Simulation summary

Q: What does HSE06 give for ZrSeH2 (space group R3m) (on the lattice of ZrSH2)?
A: The calculated lowest direct bandgap is 1.031 eV.

Task: estimate the r²SCAN result for ordered Mg0.5Cd0.5GeAs2 (space group I-4) (at 2 GPa).
Answer: calculated lowest direct bandgap 0.914 eV

Q: What does LDA give for ε-MoO3 (-1.5% uniaxial strain along [001])?
A: The calculated lowest direct bandgap is 2.819 eV.
When MoO3 (orthorhombic alpha-MoO3, Pnma) is measured, the smallest direct gap is 3.2 eV (nanostructure, diffuse reflectance spectroscopy).

Task: estimate the ωB97X result for AgZn2GaSe4 (space group I-42m).
Answer: calculated lowest direct bandgap 5.981 eV

Q: What does B1WC give for InAuI2 (space group C2/m)?
A: The calculated lowest direct bandgap is 1.624 eV.

Q: What does vdW-DF give for Ca2BiSbO6 (space group R-3) (on the lattice of Ba2BiSbO6)?
A: The calculated lowest direct bandgap is 1.776 eV.

Task: estimate the DSH result for ilmenite-type LiTaO3.
Answer: calculated lowest direct bandgap 7.580 eV
In experiments on LiTaO3 (R3c), the smallest direct gap is 4.9 eV (298 K).

Task: estimate the HSE06 result for GeS2 (space group Pna21).
Answer: calculated lowest direct bandgap 3.554 eV

Q: What does HSE06 give for zinc-blende Si0.5Ge0.5 (+0.75% uniaxial strain along [110])?
A: The calculated lowest direct bandgap is 2.517 eV.

Q: What does HSE06 give for CsBi2F7 (space group Cmmm) (+1.5% uniaxial strain along [001], other dimensions held)?
A: The calculated lowest direct bandgap is 4.811 eV, the strain energy per atom is 1.943 meV per atom and the uniaxial stress (tension positive) is 2.054 GPa.

Q: What does HSE06 give for ordered Mg0.4Hg0.2Zn0.4Se (space group R3m) (+3% uniaxial strain along [11-20])?
A: The calculated lowest direct bandgap is 1.385 eV, the strain energy per atom is 3.861 meV per atom and the uniaxial stress (tension positive) is 1.597 GPa.

Q: What does LC-ωPBE give for anticotunnite Li2O (+0.8% uniaxial strain along [100])?
A: The calculated lowest direct bandgap is 13.23 eV.